DFT results

With r²SCAN, we obtain for the (103) face of W<sub>3</sub>Si<sub>4</sub> (space group I4/mmm) an E<sub>surf</sub> of 2.57 J/m².

With r²SCAN, we obtain for CsSmO2 (space group P63/mmc) a mean atomic volume of 19.6 Å^3/atom. When it is measured, the volume is 19.49 Å³/atom (diffraction).

With r2SCAN with independent particles and HSE06's gap, at 589 nm, we obtain for InSiS<sub>3</sub> (space group P-31m) (gap: HSE06, wavelength: 589, thickness: 500) a refractive index n at 589 nm (below the direct band gap) of 2.48 and a birefringence at 589 nm (if below the direct band gap) of 0.332.

With HSE06, we obtain for InAsS<sub>4</sub> (space group P2/m) a calculated bandgap energy of 0.00 eV.

With r²SCAN, we obtain for Ti<sub>4</sub>AgIn (space group Cmmm) a 300 K resistivity of 8-nm-wide square nanowires from r2SCAN, corrected for spin-orbit interaction where applicable of 57.7 uOhm cm, a Drude relaxation time at 300 K (r2SCAN, with any spin-orbit correction) of 12.9 fs, a r2SCAN Ziman electron-phonon resistivity at 77 K, SOC-corrected where applicable of 4.40 uOhm cm, a Drude plasma energy at the r2SCAN level, with any correction for the spin-orbit interaction of 3.29 eV, a temperature coefficient of the phonon-limited resistivity at 300 K (r2SCAN, with any spin-orbit correction) of 0.377 % per K and a ratio of worst-direction to best-direction resistivity in r2SCAN, after any SOC correction of 1.04.

With PBE0, we obtain for BaSr<sub>4</sub>O<sub>5</sub> (space group C2/m) a ΔE<sub>f</sub> of -2.73 eV atom⁻¹.

Calculations on Lu<sub>3</sub>Au<sub>3</sub>Sb<sub>4</sub> (space group I-43d) with r²SCAN yield a ΔE<sub>f</sub> of -0.79 eV atom⁻¹.

Calculations on Na<sub>2</sub>MgZr(PO<sub>4</sub>)<sub>2</sub>(SO<sub>4</sub>) (space group Cc) with the Bethe-Salpeter equation for an X-ray absorption spectrum (on r2SCAN's bands) (remark: at one of P's 2 sites) yield a X-ray absorption cross section at the first maximum of the phosphorus K edge from the Bethe–Salpeter equation of 0.71 Mb.